Compound; Symmetry; System; Functional; Remark; Result; experiment
Mg3Zn4O7; #44; -; MACE-MPA-0+D3(BJ) (machine-learned potential); -; lowest optical phonon frequency at Γ (imaginary shown as negative) 58.05 cm-1; -
TiTaNb2N4; #156; -; LAK; doubtful: it includes the strain energy of another functional's geometry; E_form -1.32 eV atom⁻¹; -
Ir2PtPdSi4; #6; biaxially strained by -0.8% in the (001) plane; optB86b-vdW; -; theoretical VBM–CBM gap 0.00 eV; -
Ag2PdSn; #6; uniaxial [100] strain of -0.8%; GGA-PBE; -; "a-axis length 5.192 Å; unit cell dimension b 4.773 Å; unit-cell edge length c 5.892 Å; mass per unit volume 10.03 g/cm³; mean nearest-neighbour distance 2.860 Å; d_min(Ag–first shell) 2.879 Å"; -
MnFeNi6; P4/mmm; +0.8% biaxial strain in the (001) plane; PET-OMat-S (machine-learned potential); -; "elastic strain energy 0.979 meV/atom; average in-plane stress (tensile positive) 1.729 GPa"; -
face-centered cubic Pd; -; -; GGA-PBE; -; mean atomic volume 15.5 Å3/atom; volume 14.71 Å³/atom (diffraction)
AlBN2; P-3m1; -; GGA-PBE; -; theoretical lowest direct bandgap 1.997 eV; -
W4AlS8; #216; -; WC; -; N(E) within ~0.4 eV of EF 0.505 states/eV per atom; -
KSrCO3F; #187; biaxially strained by -2% in the (0001) plane; GGA-PBE; -; "a-axis length 5.221 Å; unit-cell edge length c 4.805 Å; mass per unit volume 3.012 g/cm³; mean nearest-neighbour distance 1.851 Å; d_min(Sr–first shell) 2.402 Å; distance from strontium to the furthest atom in its first coordination sphere 2.618 Å"; unstrained KSrCO3F (P-6m2): a = 5.26, c = 4.696 Å
Th2Ag; #140; -; GGA-PBEsol; -; "elastic stiffness c33 112.5 GPa; elastic stiffness c44 35.09 GPa; Poisson's ratio (Voigt–Reuss–Hill average) 0.347; speed of sound (longitudinal, polycrystalline) 3.180 km s⁻¹; shear sound speed (polycrystalline) 1.540 km s⁻¹; elastic Debye temperature θD 172.3 K"; -
6H-SiC; #186; -; Tersoff (force field); -; "elastic stiffness c44 159.7 GPa; Poisson's ratio (Voigt–Reuss–Hill average) 0.180; empirically estimated Vickers hardness 27.50 GPa; speed of sound (longitudinal, polycrystalline) 12.05 km s⁻¹; shear sound speed (polycrystalline) 7.527 km s⁻¹; elastic Debye temperature θD 1133 K"; "C44 168 GPa (6H, 300 K, ultrasonic resonance), Poisson's ratio 0.17 (6H), Knoop hardness 2480 kgf/mm² (6H), longitudinal speed of sound 13300 m/s (6H, 300 K, ultrasonic resonance), Debye temperature 1200 K (6H, 300 K); SiC (phase not stated): transverse speed of sound 7.2 km/s (ceramic, armour-grade tile, density 3.155 g/cm3, ultrasonic)"
PbPdO2; #74; uniaxial [001] strain of +0.75%; r2SCAN meta-GGA; doubtful: so small a gap may close between the k-points; theoretical VBM–CBM gap 0.04 eV; -
Ba3HfSn2O9; P4/mmm; -; MACE-MPA-0 (machine-learned potential); -; bulk modulus K 141 GPa; -
MgCdZnO3; #156; biaxially strained by -0.5% in the (0001) plane; GGA-PBEsol; -; "a-axis length 3.327 Å; unit-cell edge length c 16.43 Å; mass per unit volume 5.276 g/cm³; mean nearest-neighbour distance 2.011 Å; d_min(Mg–first shell) 1.960 Å; distance from magnesium to the furthest atom in its first coordination sphere 2.012 Å"; -
ordered Ge0.25Si0.75; #115; -; r2SCAN meta-GGA; -; mean atomic volume 20.7 Å3/atom; -
In2PBi; #160; -; GGA-PBE; -; "N(E) within ~0.2 eV of EF 0.151 states/eV per atom; ⟨vF⟩ 3.773 10⁵ m/s"; -